Computed values

r2SCAN+SOC predicts that a Zr_Hf center in rhombohedral Hf2Ta2V3C7 [R-3m] (25% Zr) has a density of electronic states g(E) within roughly 0.4 eV on either side of the Fermi level of 0.423 states/eV per atom. r²SCAN gives a Pd_In^0 center (next to 7 Pd and 1 Pt) in rhombohedral PtPd3In4 [R-3m] (32-atom cell, from the pure elements) (remark: doubtful) an E_form of 0.2 eV. GGA-PBEsol gives a V_Sr^0 center (10-fold site) in orthorhombic SrRuO3 [C222_1] (40-atom cell) a density of electronic states g(E) within roughly 0.4 eV on either side of the Fermi level of 0.592 states/eV per atom. GGA-PBEsol predicts that the cubic Bi5Se8 (001) surface [F-43m] (11.9 Å film) has a surface energy of 0.2 J/m^2. HSE gives the monoclinic Na2Li2IrO4 (001) surface [C2/m] (12.0 Å film) (remark: doubtful: a missing or small moment may come from starting with too little spin, or none) an electron work function of 3.3 eV. GGA-PBEsol gives the orthorhombic In3Ga2As3Sb2 (010) surface [Imm2] (4.3 Å film) a surface energy of 0.4 J/m^2. BEEF-vdW gives SiSe2 [P21/c] a heat of formation of -0.4 eV/atom. Experimentally, SiSe2 (Ibam) has a formation enthalpy of -180 kJ/mol (298 K, thermochemical tables). r²SCAN predicts that a Mn_Si center in 1T-SiTe2 [P-3m1] (1 in 9) (remark: doubtful: it includes the strain energy of another functional's geometry) has a substitution energy of -1.4 eV.